DFT results

the Ru-Co-Al compound Ru2CoAl3 [P4/mmm] was studied in HSE, where its V/N equals 12.5 Å³ per atom.

bromine (Br) [I4/m] was studied in r2SCAN+rVV10, where its V/N equals 34.5 Å³ per atom. Experiment gives Br (Cmce) a volume of 33.99 Å³/atom (250 K, diffraction).